MACE-MPA-0 (machine-learned potential) run on TaHfSi2CGe3 (Cm, No. 8) finished: formation energy from the elements = 0.1 eV atom⁻¹
DFT-HSE06 run on HfMg2S3O (Cm, No. 8) finished: incompressibility = 39 GPa
DFT-HSE06 run on PbSnZn2Mg2O8 (C2/m, No. 12) finished: electron band mass = 0.28 m0
r2SCAN+D3(BJ) run on ZrV4S5Se5 (P3m1, No. 156) finished: ρ_calc = 4.742 g/cm³, mean nearest-neighbor separation = 2.454 Å, unit cell dimension a = 3.423 Å, unit-cell edge length c = 29.33 Å, mean distance between the vanadium site and the 6 closest atoms = 2.445 Å
DFT-HSE06 run on RhLuF6 (R-3, No. 148) (remark: doubtful: it relaxed to a cell whose proportions differ from the given one's by over 8%) finished: single-crystal elastic constant C13 = 11.95 GPa, single-crystal elastic constant C33 = 56.29 GPa, single-crystal elastic constant C44 = 32.76 GPa, ν_VRH = -0.036, aggregate compressional wave velocity VP = 2.916 km s⁻¹, polycrystalline shear wave velocity = 2.098 km s⁻¹
HISS run on AlGa2In3P6 (P-4m2, No. 115), on the lattice of In3Ga2AlAs6 finished: calculated minimum direct energy gap = 1.681 eV
DFT-HSE06 run on γ-CuTi, +2.4% biaxial strain in the (100) plane (remark: without LO-TO splitting) finished: highest Γ-point phonon frequency = 309 cm^-1
GW (G₀W₀@r2SCAN) run on InHCl (I4/mmm, No. 139), at 4 GPa finished: calculated minimum direct energy gap = 3.948 eV
BLYP run on Mn3FeNi2 (P4/mmm), +1.5% biaxial strain in the (110) plane (remark: doubtful: the cells may be in different spin or electronic states, so their differences needn't come from the stated change) finished: net magnetization = 2.0 μB per atom
DFT-HSE06 run on ZrTi2CuN (P4/mmm) finished: formation energy from the elements = -0.8 eV atom⁻¹
r2SCAN+rVV10 run on Ta2NbSi (Ama2), +1% biaxial strain in the (010) plane finished: density of electronic states g(E) within roughly 0.2 eV on either side of the Fermi level = 1.001 states/eV per atom, ΔE vs. the undeformed cell = 2.887 meV/atom, direction-averaged in-plane stress σip (positive for tension) = 2.981 GPa
DFT-HSE06 run on Au8WHf (Cmmm, No. 65) finished: volume per atom = 18 Å3/atom
r2SCAN+SOC run on GaNi2 (I4/mcm, No. 140), at 8 GPa finished: density of electronic states g(E) within roughly 0.2 eV on either side of the Fermi level = 0.663 states/eV per atom
MACE-MPA-0 (machine-learned potential) run on ordered InP0.75Sb0.25 (P3m1, No. 156) finished: incompressibility = 56 GPa
MACE-MPA-0 (machine-learned potential) run on Ge3C (R-3m, No. 166), +1.6% biaxial strain in the (0001) plane finished: ΔE vs. the undeformed cell = 3.148 meV/atom, direction-averaged in-plane stress σip (positive for tension) = 1.854 GPa
DFT-PBEsol run on CuAg2C3N3SeS2 (Cm) finished: incompressibility = 38 GPa
PET-OMAD-S (machine-learned potential) run on Al3P2As (Imm2), -0.8% biaxial strain in the (001) plane finished: ΔE vs. the undeformed cell = 0.948 meV/atom, direction-averaged in-plane stress σip (positive for tension) = -0.899 GPa
DFT-PBEsol run on ZrHfCN (Pmma, No. 51) finished: incompressibility = 254 GPa
rVV10 run on ZnSiS3 (R-3, No. 148) finished: formation energy from the elements = -0.6 eV atom⁻¹
DFT-PBEsol run on YCaSeS (R3m, No. 160) finished: density of electronic states g(E) within roughly 0.2 eV on either side of the Fermi level = 0.342 states/eV per atom, mean Fermi speed = 6.363 10⁵ m/s
DFT-r2SCAN run on α-quartz GeO2, +1.6% uniaxial strain along [1-100], other dimensions held finished: static dielectric constant κ = 6; vs experiment: unstrained GeO2 (P42/mnm): static permittivity = 14.5 (single crystal, in the basal plane, infrared reflectance)
TM run on CuAuSrSi2 (I-4m2, No. 119) finished: density of electronic states g(E) within roughly 0.2 eV on either side of the Fermi level = 0.308 states/eV per atom
DFT-PBEsol run on TaBiSnBaO6 (Cm, No. 8) finished: Debye temperature (elastic) = 248.6 K
DFT-PBEsol run on AgB (I4/mmm) finished: lowest q = 0 optical phonon frequency ν_opt (minus sign if imaginary) = 94.91 cm^-1, ρph(300 K) in the ab plane = 11.15 uOhm cm, 300 K lattice-scattering resistivity along c = 20.80 uOhm cm, λ = 0.433, electronic mean free path at T = 300 K = 8.891 nm
DFT-PBEsol run on Cu2HgSiS4 (I-42m) finished: volume per atom = 19 Å3/atom
DFT-PBEsol run on moganite (SiO2) (C2/c, No. 15), +1.5% biaxial strain in the (010) plane finished: volume per atom = 13 Å3/atom; vs experiment: unstrained SiO2 (C2/c): volume = 12.67 Å³/atom (298 K, diffraction)
DD-RSH-CAM run on SnZrO4 (Cmmm, No. 65) finished: calculated minimum direct energy gap = 5.034 eV
BEEF-vdW run on Au2Cd (Immm) finished: density of electronic states g(E) within roughly 0.2 eV on either side of the Fermi level = 0.297 states/eV per atom, mean Fermi speed = 13.33 10⁵ m/s
DFT-r2SCAN run on ZnHf2N (R-3m, No. 166), +2.4% biaxial strain in the (0001) plane finished: lattice strain perpendicular to the (0001) planes = -1.822 %
vdW-DF3-opt2 run on Au3Ge (Pm-3m, No. 221) (remark: without LO-TO splitting) finished: highest Γ-point phonon frequency = 123 cm^-1
DFT-r2SCAN run on InGa3P2Bi2 (Amm2, No. 38) finished: volume per atom = 27 Å3/atom
TASK run on TiSiC2 (P3m1, No. 156) finished: directional harmonic mean hole mass ⟨1/mh*⟩⁻¹ = 0.348 m0